First-principles data

| Formula | Symmetry | System | Functional | Result | measured |
|---|---|---|---|---|---|
| orthorhombic Nb₆Si | Cmcm | - | r2SCAN | net spin moment 0.00 μB/atom | - |
| rhombohedral disilicon hexaiodide (SiI₃) | R3̄ | - | r2SCAN | average volume per atom 45.3 Å3/atom | volume 40.90 Å³/atom (173 K, diffraction) |
| monoclinic PbLa₂ThW₄O₁₄ | C2/m | - | r²SCAN+U | density 9.27 g/cm3; signed distance to the hull of all other phases (positive above) 99 meV per atom | - |
| NaCl-type thorium(IV) carbide | - | - | derived from the RPA on the volume (on r²SCAN's orbitals) | Th mass concentration at the RPA equilibrium volume 9.97 g/cm3 | - |
| MoP2 | Pnnm | - | r²SCAN+rVV10 | density 5.24 g/cm3; crystal binding energy relative to isolated atoms 4.61 eV per atom | - |
| orthorhombic rubidium ferrite (RbFeO₂) | Pna2₁ | - | r²SCAN+U | net spin moment 0.00 μB/atom | - |
| orthorhombic Zr₂SiN₄ | Pnma | - | r2SCAN | net spin moment 0.00 μB/atom | - |
| triclinic Al₂MoSe₄ | P1̄ | nonmagnetic calculation | r²SCAN+rVV10 | E_f -0.82 eV per atom | - |
| B20 manganese silicide | P2₁3 | (111)-oriented surface | r2SCAN | surface energy σ 2.07 J m-2 | - |
| AgInO(AsO4) | C2/m | - | r²SCAN+rVV10 | E_f -1.18 eV per atom | - |
| Mg2VO3 | I4/mmm | - | r²SCAN+U | average volume per atom 9.6 Å3/atom | - |
| trigonal Mg₃Rh₂Sb₄ | P3m1 | - | r²SCAN+rVV10 | average volume per atom 21.9 Å3/atom | - |
| Hf2Mo2N | P4/mmm | - | r2SCAN | density 12.12 g/cm3; signed distance to the hull of all other phases (positive above) 74 meV per atom; crystal binding energy relative to isolated atoms 6.55 eV per atom; density of states at the Fermi energy 0.40 per eV per atom | - |
| cubic Mn₃Ni | Pm3̄m | - | OFR2 | density 8.47 g/cm3; density of states at the Fermi energy 0.66 per eV per atom | - |
| orthorhombic SrMnGeO₅ | Cmce | - | r²SCAN+U | density 5.36 g/cm3; signed distance to the hull of all other phases (positive above) 0 meV per atom | - |
| orthorhombic Ni₂Pd₅Cu₄Au | Pmma | - | r2SCAN | density 11.44 g/cm3; signed distance to the hull of all other phases (positive above) 24 meV per atom; crystal binding energy relative to isolated atoms 4.14 eV per atom; density of states at the Fermi energy 0.50 per eV per atom | - |
| HfVZn2 | R3m | - | r2SCAN | density 9.57 g/cm3; signed distance to the hull of all other phases (positive above) -1 meV per atom; crystal binding energy relative to isolated atoms 3.71 eV per atom; density of states at the Fermi energy 0.48 per eV per atom | - |
| monoclinic BaCo₂NbN₃ | Cm | - | r2SCAN | E_f -0.66 eV per atom | - |
| hexagonal Ti₄GeN₃ | P6₃/mmc | - | r2SCAN | average volume per atom 11.1 Å3/atom | - |
| trigonal bismuth sesquioxide (Bi₂O₃) | P3̄m1 | - | r2SCAN | calculated energy gap 1.48 eV | Bi2O3 (α, monoclinic, P21/c): band gap 2.8 eV |
| BaFeCoAs2 | I-4m2 | double counting: fixed, bands: r2scan, kelvin: 600 | r²SCAN+DMFT at 600 K with a fixed double counting | minimum of the magnetic-ion character at the VBM and at the CBM (DMFT, 0 if gapless or if the gap is set by a wide band) 0.00 % | - |
| garnet-type Sr₃Y₂Ge₃O₁₂ | - | - | r2SCAN | net spin moment 0.00 μB/atom | - |
| tetragonal Mo₂SiO₅ | I4₁/amd | - | HSE06 | maximum local moment m_max 1.60 Bohr magnetons; μ0M 0.00 T | - |
| trigonal LuCuZnAs₂ | P3m1 | - | r2SCAN | net spin moment 0.00 μB/atom | - |